First-principles data

compound, space group, system, method, remark, result, experiment
KNa2SbCl6, #83, -, PBE, -, mean atomic volume 32.0 Å3/atom, -
tin copper oxide SnCuO2, #99, -, vdW-DF-C09, doubtful: it relaxed to a cell whose proportions differ from the given one's by over 8%, mean atomic volume 14.2 Å3/atom, -
Li4ZrTiSi2O10, P4mm, -2.4% biaxial strain in the (001) plane, LAK, -, mean atomic volume 10.5 Å3/atom, -
cobalt nickel silicide CoNiSi4, #12, [100] axis strained uniaxially by -2.4%, PBEsol, -, "average DOS within approximately ±0.4 eV of the Fermi level 0.180 states/eV per atom; E_strain 6.071 meV per atom; uniaxial stress (+ tensile, − compressive) -6.358 GPa", -
Ti2Si3C5, #160, (0001)-plane biaxial strain: +1.5%, MACE-MPA-0 (machine-learned potential), -, E_strain 6.397 meV per atom; average of the two in-plane principal stresses (tension taken as positive) 5.693 GPa, -
InGaP2, Pmmn, -, PBEsol, -, mean atomic volume 18.4 Å3/atom, -
Zn5Sn intermetallic, #155, under 10 GPa, PBE, -, volumetric strain -14.07 %, -
TlAlF4 (thallium tetrafluoroaluminate), #15, -, HSE06@PBE, -, theoretical E_g 5.37 eV, -
SnSSe, -, "sheet, ε_biax = -1.6% in plane", r2SCAN+rVV10, doubtful, EA 5.24 eV, -
AgCu2In, F-43m, at 4 GPa, r²SCAN, -, average DOS within approximately ±0.2 eV of the Fermi level 0.252 states/eV per atom; average Fermi velocity 13.52 10⁵ m/s, -
tetragonal BaTiO3, P4mm, +0.8% biaxial strain in the (110) plane, r²SCAN, doubtful, unit-cell parameter c 4.115 Å; min. O–1NN distance 1.836 Å; maximum first-shell bond length around oxygen 2.279 Å, "unstrained BaTiO3 (tetragonal perovskite, P4mm): a = 3.99, c = 4.04 Å"
strontium scandium niobium oxide Sr2ScNbO6, #38, (010)-plane biaxial strain: -1.5%, WC, doubtful, directional harmonic mean hole mass ⟨1/m_h*⟩⁻¹ 1.422 m_0, -
sodium copper iodide Na3CuI4, #215, -, r²SCAN, -, ε(0) 4.6, -
zinc manganese telluride ZnMnTe2, #47, -, HSE06, -, theoretical E_g 0.00 eV, "ZnMnTe2 (alloy, F-43m): optical gap = 2.0 eV (UV-vis-NIR absorption edge)"
copper indium gallium oxide Cu2InGaO4, #12, [001] axis strained uniaxially by +2%, r²SCAN, doubtful, directional harmonic mean hole mass ⟨1/m_h*⟩⁻¹ 2.549 m_0, -
tungsten molybdenum rhenium sulfide W2MoReS8, #156, under 8 GPa, PBE, -, average DOS within approximately ±0.4 eV of the Fermi level 0.231 states/eV per atom, -
ruthenium cobalt silicide RuCo2Si6, #164, -, r²SCAN, -, formation energy from the elements -0.36 eV atom⁻¹, -
cadmoselite (cadmium selenide), -, "+3% [11-20] uniaxial strain, lateral dimensions fixed", Stillinger-Weber (force field), -, "E_strain 7.248 meV per atom; uniaxial stress (+ tensile, − compressive) 2.741 GPa", -
NbAs2, C2/m, started as C2, AM05, -, relative energy E_rel (reference: C2/m structure) 0.01 meV per atom, -
rock-salt vanadium carbide, -, -, PBE, -, mean atomic volume 9.0 Å3/atom, volume = 9.14 Å³/atom (diffraction)
cubic cesium lead bromide, -, -, PBEsol, -, conduction-band effective mass 0.19 m_0, -
fergusonite LaNbO4, C2/c, "+3% biaxial strain in the (001) plane, other dimensions held", PBEsol, -, E_strain 16.51 meV per atom; average of the two in-plane principal stresses (tension taken as positive) 6.193 GPa, -
Nb2Mo2SSe7, P3m1, +0.5% biaxial strain in the (0001) plane, GFN1-xTB (tight binding), -, mean atomic volume 18.6 Å3/atom, -
Cd3SnTe4, P4/mmm, -, rSCAN, -, average DOS within approximately ±0.2 eV of the Fermi level 0.223 states/eV per atom, -
LaCo3B4O12, #155, -, HSE06, -, theoretical E_g 3.88 eV, -
cobalt zinc oxide CoZnO2, #8, -, PBE, doubtful: it includes the strain energy of another functional's geometry, formation energy from the elements -0.97 eV atom⁻¹, -
Si2GeO6, #5, [010] axis strained uniaxially by -0.5%, SevenNet-0 (machine-learned potential), -, mean atomic volume 13.6 Å3/atom, -
gallium aluminum phosphide GaAlP2, #115, [100] axis strained uniaxially by +1.6%, SevenNet-0 (machine-learned potential), -, "E_strain 1.390 meV per atom; uniaxial stress (+ tensile, − compressive) 1.349 GPa", -
ErHf4Fe5Sn5, R3m, -, PBE, -, formation energy from the elements -0.13 eV atom⁻¹, -
AgCuAl3 intermetallic, #8, "+2.4% [100] uniaxial strain, lateral dimensions fixed", RPBE+D3, -, average DOS within approximately ±0.2 eV of the Fermi level 0.332 states/eV per atom, -
LiGaS2 (lithium thiogallate), #4, -, PBEsol, -, formation energy from the elements -0.99 eV atom⁻¹, -
GeSi3, #160, "+1.5% (0001) biaxial strain, out-of-plane dimension fixed", PBEsol, -, lowest ω_opt(Γ) (< 0 if imaginary) 91.72 cm^-1, -